First-principles data

Measurements on In0.5Al0.5P (zincblende random alloy, F-43m) find a smallest direct gap of 2.6 eV (film, low-temperature optical absorption). InAlP2 (P3m1) (+0.8% biaxial strain in the (0001) plane) was studied in GW (G₀W₀@PBE), where its calculated direct band gap equals 2.289 eV.
delafossite CuO2Y (R-3m) was studied in PBE0, where its calculated direct band gap equals 4.749 eV.
Within PBE0, GaAl2NP2 (P3m1) (-2.25% biaxial strain in the (0001) plane) is found to have a calculated direct band gap of 1.468 eV.
KO3Br (R3m) (+2.4% biaxial strain in the (0001) plane) was studied in GLLB-SC, where its calculated direct band gap equals 5.939 eV.
When unstrained CdTe (cubic, F-43m) is measured, the band gap is 1.45 eV. Within GGA-PBE, cubic cadmium telluride (-1% biaxial strain parallel to (110)) is found to have a calculated direct band gap of 0.729 eV.
Within HSE, antifluorite Li2S (Fm-3m) is found to have a calculated direct band gap of 5.473 eV.
CuAu-ordered GaAlAs2 (P-4m2) (-0.8% uniaxial strain along [001]) was studied in AM05, where its calculated direct band gap equals 1.045 eV.
In experiments on BN (hexagonal (h-BN), P63/mmc), the smallest direct gap is 6.45 eV (film, doped, 300 K, photocurrent excitation spectroscopy). BN (F-43m) (+3% biaxial strain in the (110) plane, other dimensions held) was studied in GW (G₀W₀@PBE), where its calculated direct band gap equals 10.16 eV.
Experimentally, NaBr (Fm-3m) at ambient pressure has an optical gap of 6.7 eV (lowest absorption peak). Within HSE06@PBE, rock salt sodium bromide (at p = 6 GPa) is found to have a calculated direct band gap of 6.035 eV.
rhombohedral sodium yttrium sulfide (R-3m) (at p = 2 GPa) was studied in HSE, where its calculated direct band gap equals 4.077 eV.
tetragonal C2SiTi (P-4m2) was studied in GW (G₀W₀@PBE), where its calculated direct band gap equals 0.855 eV.
magnesite (MgCO3) (R-3c) was studied in GGA-PBEsol, where its calculated direct band gap equals 5.582 eV.
cubic BaCl2 (Fm-3m) was studied in HSE, where its calculated direct band gap equals 6.929 eV.
Within GW (G₀W₀@PBE), tetragonal magnesium hydride is found to have a calculated direct band gap of 6.717 eV.
Al2AsSb (P-4m2) (+2% biaxial strain in the (001) plane, other dimensions held) was studied in HSE03, where its calculated direct band gap equals 1.198 eV.
In experiments on unstrained InP (sphalerite, F-43m), the band gap is 1.35 eV (at Γ). zinc blende indium phosphide (uniaxial [110] strain of +2.4%, laterally clamped) was studied in TPSS, where its calculated direct band gap equals 0.419 eV.
Within GGA-PBEsol, rhombohedral AlBN2 (R3m) (+3% biaxial strain parallel to (0001)) is found to have a calculated direct band gap of 3.783 eV.
In experiments on AlSb (F-43m), the smallest direct gap is 2.2 eV (zincblende, 300 K). Within HSEsol, AlSb (F-43m) is found to have a calculated direct band gap of 2.330 eV.
cubic strontium fluoride (-2.4% biaxial strain parallel to (001)) was studied in GW (G₀W₀@PBE), where its calculated direct band gap equals 10.35 eV.
Experiment gives unstrained NaF (NaCl structure, Fm-3m) a band gap of 11.6 eV. rock salt sodium fluoride (-0.5% biaxial strain parallel to (001)) was studied in HSE06@PBE, where its calculated direct band gap equals 8.486 eV.
trigonal Ge5Si (P3m1) was studied in GW (G₀W₀@PBE) (remark: doubtful: the step to a band edge, which was taken from another method's bands, may not hold here), where its calculated direct band gap equals 0.982 eV.
In experiments on unstrained CdAl2S4 (tetragonal, I-4), the band gap is 4.2 eV (approximate). Within HSE06@PBE, cubic cadmium thioaluminate (Fd-3m) (lattice parameters set to ZnAl2S4 values) is found to have a calculated direct band gap of 3.546 eV.
Within HSE06@PBE, orthorhombic ordered In0.5Al0.5P0.5As0.5 (Pmm2) is found to have a calculated direct band gap of 1.828 eV.
Within GGA-PBEsol, cubic Li2NaP (Fm-3m) is found to have a calculated direct band gap of 2.376 eV.